DFT results

[r²SCAN+D3(BJ)] Ag2Au4Cd3 [C2/m, No. 12]: V/N = 18.2 Å3/atom
[HSE06] FePd2Rh [P4/mmm, No. 123], in the unit cell of FeRhNi2: calculated energy gap = 0.00 eV
[LDA] In3Pd4SbSn2 [P3m1, No. 156]: DOS within ~0.2 eV of EF = 0.358 states/eV per atom
[PET-OMat-S (machine-learned potential)] Cl4Cu4I2KRb [Pm, No. 6], (100) biaxial strain, ε = +3%: V/N = 28.1 Å3/atom
[SCAN0] BiCuS2SeSr [Cmcm, No. 63], in the unit cell of SrYCuS2Se (remark: doubtful: the step to a band edge, which was taken from another method's bands, may not hold here): calculated energy gap = 3.00 eV
[MS2] CrNa2O4 [R-3, No. 148], (0001) biaxial strain, ε = +0.5%: calculated Eg^dir = 3.172 eV
[PBEsol+SOC] PoY [Fm-3m, No. 225]: V/N = 30.6 Å3/atom; vs experiment: volume 30.53 Å³/atom (diffraction)
[HSE06] ScGe2BiS5 [R3m]: calculated energy gap = 0.33 eV
[GGA-PBEsol] MoNbO8Ti2 [C222, No. 21]: spin polarization near the Fermi level = 49.33 %, largest local magnetic moment (spin contribution) = 1.548 μB
[HSE06] CoCuIn [I4mm, No. 107]: V/N = 13.9 Å3/atom
[r²SCAN] Mg3O4Ta [Cmmm, No. 65]: crystallographic density Dx = 6.728 g/cc, nearest-neighbor distance averaged over all atoms = 2.095 Å, a-axis lattice constant = 6.226 Å, lattice parameter b = 8.736 Å, average distance from the Ta site to its 6 nearest neighbors = 2.238 Å
[MS-B86bl] FeGaMnV [F-43m, No. 216], +3.6% uniaxial deformation along [111], cell otherwise fixed (remark: doubtful): net magnetization = 0.25 μ_B/atom; vs experiment: unstrained FeGaMnV (alloy, disordered L2_1-type Heusler, Fe/Mn mixed 50:50, Fm-3m): saturation moment per atom 0.23 μB (5 K, isothermal magnetization)